DFT results

| crystal | symmetry | case | observed | method | remark | magnetic moment [Bohr magnetons per atom] |
|---|---|---|---|---|---|---|
| UCoAs2 | P4/nmm | - | saturation moment per atom 0.45 μB | HSE06 | - | 0.7 |
| Sr3RuFe2O9 | P-3m1 | +0.5% (11-20) biaxial strain | - | HSE06 | - | 0.8 |
| ZrMnZn3Hg | R3m | +2.4% strain applied along the [0001] axis | - | r2SCAN | - | 0.3 |
| CrCu5 | Cm | - | - | BEEF-vdW | - | 0.0 |
| L10 PtFe | - | +0.8% (001) biaxial strain | unstrained PtFe (P4/mmm): net moment 1.7 μB/atom | optB88-vdW | not the ground state | 0.0 |
| VPd5Si | P4/mmm | at the lattice parameters of TiPd5Si | - | PBEsol | - | 0.2 |
| KTmO2 | R-3m | - | - | HSEsol | - | 0.5 |
| Ir3Co4Ag | Cm | - | - | PBEsol | - | 0.9 |
| CrBiO3 | Pm-3m | at the lattice parameters of TiBiO3 | unstrained CrBiO3 (C2/c): saturation moment per atom 0.01 μB (in a saturating field, approximate weak net moment of antiferromagnet, below 120 K) | LDA | - | 0.6 |
| C14H24N2NiO15P4 | C2/c | +2% biaxial strain in the (001) plane | - | rVV10 | - | 0.0 |
| BaFePtO6 | P-31c | AFM stacking of FM (0001) layers | - | MN12-SX | doubtful | 0.0 |
| monoclinic Cr5Te8 | C2/m | - | CrTe1.6 (alloy, C2/m): saturation moment per atom 0.9231 μB (saturation magnetization) | PBEsol | - | 1.1 |